DFT (PBE) predicts that GaC$_{2}$N [Pmm2] has an electronic DOS in a window of about ±0.2 eV centered on the Fermi energy of 0.072 states/eV per atom. MACE-MPA-0 (machine-learned potential) predicts that Y$_{2}$TaNbO$_{8}$ [P2] has a bulk modulus K of 138 GPa. PW91 gives Nb$_{2}$TiN$_{3}$ [P2/m] a formation energy per atom of -1.48 eV per atom. DFT (PBE) gives GaAl3P2As2 [Pm] a lowest zone-centre optic mode frequency (negative when imaginary) of 87.99 cm⁻¹, a mean electronic dielectric constant ε$_{∞}$ of 9.581 and an isotropically averaged refractive index n(λ → ∞) of 3.095. DFT (PBE) predicts that Li$_{4}$Co$_{3}$Si [R32] has a cell parameter a of 6.964 angstrom and a lattice constant c of 14.50 angstrom. DFT (PBEsol) predicts that Tl$_{5}$Te$_{3}$ [I4/mcm] (-2% isotropic strain within the (100) plane) has an electronic DOS in a window of about ±0.4 eV centered on the Fermi energy of 0.299 states/eV per atom, an elastic strain energy of 4.925 meV atom⁻¹ and an average in-plane stress (tensile positive) of -1.318 GPa. PW91+U gives MnTa$_{2}$O$_{6}$ [P4$_{2}$/mnm] a net spin moment of 0.56 Bohr magnetons per atom. SevenNet-0+D3(BJ) (machine-learned potential) gives Lu$_{2}$AsPO$_{8}$ [I$\bar{4}$m2] (remark: without LO-TO splitting) a highest phonon wavenumber at q = 0 (without LO–TO splitting) of 1004 cm⁻¹. AM05 predicts that delta-NbN has a V/N of 10.7 A^3/atom. In experiments on it, the volume is 10.50 Å³/atom (diffraction). r2SCAN+D3(BJ) predicts that NbReS$_{2}$Se$_{2}$ [P$\bar{6}$m2] (uniaxial strain ∥ [1$\bar{1}$00]: +2%) has a cell parameter a of 3.391 angstrom, a lattice constant c of 12.28 angstrom, a volumetric mass density of 6.912 g cm⁻³, an average nearest-neighbor distance ⟨d$_{NN}$⟩ of 2.487 angstrom, a minimum distance from Re to its nearest neighbors of 2.403 angstrom and a distance from rhenium to the furthest atom in its first coordination sphere of 2.421 angstrom. revTPSS predicts that YGa$_{5}$N$_{6}$ [P$\bar{3}$m1] (remark: doubtful) has an orientationally averaged effective hole mass (harmonic average) of 1.004 m_0. vdW-DF-cx gives Ca$_{2}$P [R$\bar{3}$m] (remark: without LO-TO splitting) a highest phonon wavenumber at q = 0 (without LO–TO splitting) of 257 cm⁻¹.